DFT results

PET-MAD-S 1.6 (machine-learned potential) gives ZrTiSi (P-62m) a volume of 18 Å³/atom.
WC gives PbMoSe4 (I41/a) a calculated band gap of 0.2 eV.
HISS gives SiS2 (P3221) (at 3 GPa) a lowest optical phonon at the zone centre (negative if imaginary) of 75.52 cm⁻¹.
PBEsol gives tetragonal strontium titanium oxide (I4/mcm, tetragonal) (remark: doubtful: two programs disagree under PBEsol) a lowest optical phonon at the zone centre (negative if imaginary) of -66.67 cm⁻¹.
r2SCAN+rVV10 predicts that 2H-VTe2 (P63/mmc) (on the lattice of MoTe2) has a largest spin moment on one atom of 1.217 μB.
PET-OMAD-S (machine-learned potential) gives hexagonal Ru7Ir (P-6m2, hexagonal) a volume of 13 Å³/atom.
rVV10 predicts that rhombohedral Mo2TiTe6 (R-3, rhombohedral) (remark: without LO-TO splitting) has a highest zone-center phonon of 276 cm-1.
HSE06 predicts that tetragonal zinc(II) selenide (P42/mnm, tetragonal) (remark: doubtful: it includes the strain energy of another functional's geometry) has an energy relative to the zinc blende structure of 45.36 meV/atom.
PBEsol predicts that Hf2MoIn (P4/mmm) (at 4 GPa) has a volume of 19 Å³/atom.
r2SCAN predicts that tetragonal BeOsSi (I4mm, tetragonal) has a lowest optical phonon at the zone centre (negative if imaginary) of 287.0 cm⁻¹, a mean lattice thermal conductivity at 300 K of 30.13 W/(m K), a lattice thermal conductivity across the c axis at 300 K of 30.62 W/(m K), a lattice thermal conductivity along the c axis at 300 K of 29.13 W/(m K) and a mean lattice thermal conductivity at 300 K with a single isotope of each element of 31.31 W/(m K).
HSE06 gives trigonal InAlMo2O8 (P-3m1, trigonal) (-0.5% biaxial strain in the (0001) plane) a calculated smallest direct gap of 4.219 eV.
PBEsol gives monoclinic Be2Si2PBi3 (C2, monoclinic) (remark: without LO-TO splitting) a highest zone-center phonon of 574 cm-1.
PET-OMAD-S (machine-learned potential) predicts that monoclinic SnSi4 (C2/m, monoclinic) (remark: without LO-TO splitting) has a highest zone-center phonon of 481 cm-1.
HSE06 gives Ti2CuAl3 (Pm) a volume of 15 Å³/atom.
DD-RSH-CAM+SOC gives orthorhombic SnZn4Se5 (Imm2, orthorhombic) a calculated smallest direct gap of 1.954 eV.
Experimentally, unstrained YN (Fm-3m) has a smallest direct gap of 1.45 eV (powder, optical absorption edge). HISS predicts that rocksalt yttrium mononitride (+1.5% biaxial strain in the (001) plane, other dimensions held) has a calculated smallest direct gap of 2.156 eV, an energy relative to the unstrained cell of 8.579 meV/atom and a mean in-plane stress, positive in tension of 6.063 GPa.
PBEsol gives rhombohedral CoNi2Cu3Sn6 (R-3, rhombohedral) a volume of 17 Å³/atom.
HISS predicts that KAlSiO4 (I-4) (+2.4% biaxial strain in the (110) plane) has a calculated band gap of 7.2 eV.
HSE06 gives Pt2Rh3Au4 (Fmm2) (remark: doubtful) a formation energy of 0.1 eV/atom.
r2SCAN predicts that Pd2InF8 (C2/m) (-0.5% uniaxial strain along [010]) has a longest distance from In to its first shell of neighbours of 2.085 Å and a mean transverse strain of 0.178 %.
rVV10 gives AgNCO (Cmcm) (remark: doubtful: it relaxed to a cell whose proportions differ from the given one's by over 8%) a formation energy of 0.3 eV/atom.
PBEsol gives tetragonal ZrCu2Ga2 (I4/mmm, tetragonal) a density of states within about 0.2 eV of the Fermi level of 0.435 states/eV per atom, a shear modulus (Hill average) of 47.62 GPa, a Young's modulus (Hill average) of 127.8 GPa, an elastic constant C11 of 166.3 GPa, an elastic constant C12 of 113.4 GPa and an elastic constant C13 of 116.2 GPa.
PBEsol predicts that NaAgIn2Se3Te (P1) (remark: doubtful: the cell and its end members may not have kept one structure) has an energy of mixing from Ag2In2Se3Te and Na2In2Se3Te in the C2 structure of 11.05 meV/atom.
r2SCAN+D3(BJ) predicts that HfTeSe (C2/m) (at 4 GPa) (remark: without LO-TO splitting) has a highest zone-center phonon of 218 cm-1.